tiemannite (HgSe): theory against experiment

Band gap: calculated: r2SCAN, corrected for spin-orbit coupling 0.00 eV; GLLB-SC, on the r2SCAN+rVV10 structure 0.00 eV; r²SCAN 0.00 eV; MS2 0.00 eV; r2SCAN+D4 0.00 eV; HISS, on the r2SCAN+rVV10 structure 0.13 eV; LDA 0.00 eV; HSE06 0.00 eV; PBE0 0.00 eV; vdW-DF-cx 0.00 eV; r2SCANh 0.00 eV; WC 0.00 eV; PW91 0.00 eV; vdW-DF-C09 0.00 eV | expt.: 0.0 eV (zero-gap material)
Lattice thermal conductivity at 300 K: calculated: PBEsol 1.492 W/(m K) | expt.: 0.01 W/(cm K), or 1 W/(m K) (thermal conductivity, 300 K, lattice part)
Volume: calculated: RPBE+D3 30.16 Å³/atom; vdW-DF2 34.09 Å³/atom; OFR2 28.95 Å³/atom; SevenNet-0+D3(BJ) (machine-learned potential) 29.59 Å³/atom; rVV10 31.13 Å³/atom; r2SCAN+D4 29.2 Å³/atom; HSE06 29.57 Å³/atom; r²SCAN 29.69 Å³/atom; r2SCAN+D3(BJ)-ATM 29.19 Å³/atom; PBE0 29.42 Å³/atom; PBEsol 29.02 Å³/atom; PET-OMAD-S (machine-learned potential) 28.84 Å³/atom; SCAN 29.12 Å³/atom; LDA 28.14 Å³/atom | expt.: 27.98 Å³/atom (diffraction); 28.15 Å³/atom (diffraction)